Computed values

ScZrRhCu (F$\bar{4}$3m), biaxially strained by +0.75% in the (001) plane by DFT-HSE06 => lowest Γ-point phonon frequency excluding acoustic modes (imaginary reported as negative) 68.75 cm⁻¹
RbAlO2 (I-42d) by SCAN (remark: doubtful: it includes the strain energy of another functional's geometry) => enthalpy of formation -2.87 eV/atom
CsNaMg2Sb2 (P-3m1) by LAK => orientationally averaged effective hole mass (harmonic average) 0.666 mₑ
In4S3 (R-3m) by DFT-PBEsol => c$_{44}$ 27.03 GPa, Poisson's ratio (Hill) 0.334, isotropic aggregate V$_P$ 3.592 km/s, transverse sound velocity v$_t$ of the polycrystalline aggregate 1.795 km/s, Θ$_D$ (elastic) 210.8 K
TiPdAl$_5$ (P4/mmm) by DFT-r2SCAN => theoretical density 4.225 g/cc, ⟨d$_{NN}$⟩ 2.598 Å, lattice constant a 4.157 Å, cell length c 6.576 Å, average Pd-site bond length (8 nearest neighbors) 2.521 Å
magnesium orthosilicate (Mg$_2$SiO$_4$) (I$\bar{4}$2d) by DFT-HSE06 => calculated min. direct gap 6.439 eV [measured: Mg2SiO4 (Pnma): optical gap = 8.4 eV (optical absorption and reflectivity)]
KNaTa$_2$O$_6$ (Fm$\bar{3}$m), -4.5% (001) biaxial strain, out-of-plane dimension fixed by MACE-MPA-0 (machine-learned potential) => ΔE vs. the undeformed cell 88.88 meV per atom, ⟨σ$_∥$⟩ (tension positive) -27.94 GPa
Ta$_3$Mo$_4$ (R3m) by TM => density of states within about 0.2 eV of the Fermi energy 0.525 states/eV per atom
Pt7Cu (Fm-3m) by DFT-PBEsol => ρ(300 K) 8.3 uOhm cm
RbIn$_2$ClBr$_2$ (I4/mmm) by PET-MAD-S 1.6 (machine-learned potential) => enthalpy of formation -1.27 eV/atom
CaClI (C2/m), +3% axial strain in the [001] direction by PBEsol+D3 => ΔE vs. the undeformed cell 2.365 meV per atom, uniaxial stress (tension positive) 0.808 GPa
HfPtSi (F$\bar{4}$3m), -2% axial strain in the [001] direction by PBE0 => calculated min. direct gap 3.586 eV
calcium nitride (Ca$_3$N$_2$) (P$\bar{3}$m1), biaxially strained by +1.2% in the (10$\bar{1}$0) plane by DFT-r2SCAN => calculated min. direct gap 2.506 eV [measured: unstrained Ca3N2 (α, anti-bixbyite, Ia-3): band gap = 1.55 eV]
Mg$_3$NbIr$_4$ (P4/mmm) by SevenNet-0 (machine-learned potential) => bulk elastic modulus 171 GPa
Na$_2$Sc$_2$S$_3$Te (C2) by DFT-PBEsol => theoretical density 2.834 g/cc, ⟨d$_{NN}$⟩ 2.560 Å, lattice constant a 11.27 Å, b-axis length 6.834 Å, cell length c 6.929 Å, ∠(a, c) of the conventional cell 127.9 °
KTaP$_2$ (I$\bar{4}$2d) by GW (G₀W₀@PBEsol) => calculated min. direct gap 1.429 eV